WMo3S8 [Cm], +1% uniaxial strain along [001] / PBE+D3(BJ) / lowest Γ-point phonon frequency excluding acoustic modes (imaginary reported as negative): 34.90 cm^-1 / one-third of the trace of the high-frequency dielectric tensor: 12.83 / mean long-wavelength refractive index: 3.582
GaAl2N2P [P21], +3% uniaxial strain along [100], other dimensions held / PET-OMAD-S (machine-learned potential) / strain energy per atom: 9.668 meV per atom / uniaxial stress σ (positive in tension): 7.653 GPa
cubic Al [Fm-3m] / DFT (PBE) / DOS within ~0.2 eV of EF: 0.401 states/eV per atom / ⟨vF⟩: 14.29 10⁵ m/s / isotropic shear modulus μ (Hill approximation): 27.32 GPa / Hill-averaged Young's modulus: 73.54 GPa / Voigt-Reuss-Hill Poisson ratio ν_VRH: 0.346 / longitudinal sound velocity vl (polycrystalline): 6.516 km s⁻¹ [measured: shear modulus 25 GPa (approximate), Young's modulus 70 GPa (thin rod), Poisson's ratio 0.33 (fcc), longitudinal speed of sound 6374 m/s (293 K)]
orthorhombic Al4P3N [Amm2] / PBEsol+D3(BJ) / theoretical bandgap energy: 0.00 eV
GdYbAl2O6 [P-3m1], at 10 GPa / r2SCAN+rVV10 (remark: 4f moments left out) / net spin moment: 0.70 μB/atom
monoclinic ordered Sn0.5Ge0.5Se0.25Te0.75 [Cm] / HSE06@PBE / theoretical bandgap energy: 0.42 eV
defect chalcopyrite HgGa2S4, +1% biaxial strain in the (001) plane / DFT (PBEsol) / a-axis length: 5.566 Å / unit cell dimension c: 10.12 Å / crystallographic density Dx: 4.963 g/cc / mean nearest-neighbour distance: 2.324 Å / minimum first-shell coordination distance d_min of Ga: 2.287 Å / maximum first-shell Ga–neighbour separation r_max: 2.288 Å [measured: unstrained HgGa2S4 (defect chalcopyrite, I-4): density 5 g/cm³; unstrained HgGa2S4 (tetragonal, I-4): a = 5.507, c = 10.23 Å]
orthorhombic KYPt2P2 [Pmm2] / PET-MAD-S 1.6 (machine-learned potential) / volume per atom: 20.6 Å3/atom
monoclinic CoAgCu2 [C2/m], +2% biaxial strain in the (001) plane / DFT (PBEsol) / net spin moment: 0.39 μB/atom
Ni2In-type Mn2Sn, +0.5% uniaxial strain along [1-100] / DFT (PBE) / volume per atom: 16.0 Å3/atom [measured: unstrained Mn2Sn (P63/mmc): volume 15.48 Å³/atom (diffraction)]
eta2-AlCu [C2/m], started as C2/m / DFT (PBEsol) / crystallographic density Dx: 5.511 g/cc / mean nearest-neighbour distance: 2.447 Å / a-axis length: 11.96 Å / lattice parameter b: 4.058 Å / unit cell dimension c: 6.833 Å / lattice angle β of the conventional cell: 124.7 degrees [measured: density 5.31 g/cm³ (η)]
monoclinic La4N3F3 [P2/m] / DFT (r2SCAN) / direction-averaged hole mass mh (harmonic mean): 1.563 m_0
tetragonal ordered Zr0.5Ti0.5O2 [I-4m2], +2% biaxial strain in the (001) plane, other dimensions held / DFT (PBE) / theoretical direct gap Eg,dir: 2.337 eV [measured: unstrained Zr0.5Ti0.5O2 (alloy, Pbcn): band gap 3.65 eV (diffuse reflectance at room temperature)]
HfPtS2Se2, two-dimensional structure / WC / theoretical direct gap Eg,dir: 1.020 eV
FeAl2O4 spinel, +2% uniaxial strain along [110] / DFT (PBE) / net spin moment: 0.00 μB/atom
TiBr2, two-dimensional structure, -1.2% uniaxial strain along a shortest lattice vector / hybrid DFT (HSE06) / theoretical bandgap energy: 0.87 eV
Ga2ScInO6 [R3], -3% biaxial strain in the (0001) plane / DFT (r2SCAN) / volume per atom: 10.5 Å3/atom
monoclinic MoCrGe2S2 [P2/m], +3% biaxial strain in the (001) plane, other dimensions held / DFT (PBEsol) / DOS within ~0.4 eV of EF: 0.626 states/eV per atom / largest on-site spin moment: 1.547 μ_B / strain energy per atom: 19.59 meV per atom / average in-plane normal stress (+ tensile, − compressive): 5.730 GPa
tetragonal FeCo3PtNi3 [P-4m2] / MACE-MPA-0 (machine-learned potential) / elastic modulus C44: 134.4 GPa / Voigt-Reuss-Hill Poisson ratio ν_VRH: 0.288 / longitudinal sound velocity vl (polycrystalline): 5.619 km s⁻¹ / transverse sound velocity vt of the polycrystalline aggregate: 3.066 km s⁻¹ / Debye temperature (elastic): 447.8 K
tetragonal ordered In0.5Al0.5P [P-4m2], +0.8% biaxial strain in the (001) plane / GW (G₀W₀@PBE) / theoretical bandgap energy: 2.24 eV [measured: In0.5Al0.5P (alloy, F-43m): smallest direct gap 2.69 eV (film, 5 K)]
tetragonal BeSeO4 [I-4], on the lattice of BeSO4 / DFT (r2SCAN) / mean nearest-neighbour distance: 1.614 Å / mean Se-site bond distance (CN = 4): 1.638 Å
orthorhombic TiRuO4 [Pmn21], -2.25% uniaxial strain along [001] / DFT (PBE) / largest on-site spin moment: 0.123 μ_B
trigonal InAl2BP4 [P3m1], +0.75% uniaxial strain along [0001] / DFT (PBEsol) / strain energy per atom: 0.637 meV per atom / uniaxial stress σ (positive in tension): 1.440 GPa
rhombohedral CoNiSi4 [R-3m] / DFT (PBEsol) / formation energy from the elements: -0.53 eV per atom
monoclinic K2VCrF8 [P2/c] / DFT (r2SCAN) / largest on-site spin moment: 2.880 μ_B
LuZrPtAu3 [Cm], at 4 GPa / DFT (PBE) / a-axis length: 9.480 Å / lattice parameter b: 3.561 Å / unit cell dimension c: 7.182 Å / crystallographic density Dx: 15.53 g/cc / mean nearest-neighbour distance: 2.849 Å / minimum first-shell coordination distance d_min of Pt: 2.775 Å
rhombohedral ScIn2GaO6 [R3], +2% uniaxial strain along [1-100] / DFT (PBEsol) / conduction-band effective mass: 0.28 m_0
stannite Cu2HgSnS4 / DFT-LDA (remark: doubtful: it includes the strain energy of another functional's geometry) / formation energy from the elements: -0.42 eV per atom
trigonal Sr3SiS [P3m1], at 4 GPa / DFT (r2SCAN) / theoretical bandgap energy: 0.79 eV
MgZnGa4O8 [F-43m] / SevenNet-l3i5 (machine-learned potential) / volume per atom: 10.8 Å3/atom
trigonal ordered Si0.5Ge0.5 [P-3m1] / DFT-LDA / lowest Γ-point phonon frequency excluding acoustic modes (imaginary reported as negative): 50.51 cm^-1
chalcopyrite AgGaS2 [I-42d], +1% biaxial strain in the (001) plane / DFT (PBE) / a-axis length: 5.842 Å / unit cell dimension c: 10.53 Å / crystallographic density Dx: 4.467 g/cc / mean nearest-neighbour distance: 2.395 Å / minimum first-shell coordination distance d_min of Ga: 2.334 Å / maximum first-shell Ga–neighbour separation r_max: 2.334 Å [measured: unstrained AgGaS2 (I-42d): density 4.58 g/cm³; unstrained AgGaS2 (chalcopyrite, I-42d): a = 5.763, c = 10.313 Å (single crystal, 298 K, single-crystal x-ray diffraction)]